Benchmark for Cs2BiWO4(PO4) (Ibca)

### Volume
| source | value | notes |
|---|---|---|
| r²SCAN | 18.73 Å³/atom | calculated |
| measured | 18.49 Å³/atom | 293 K, diffraction |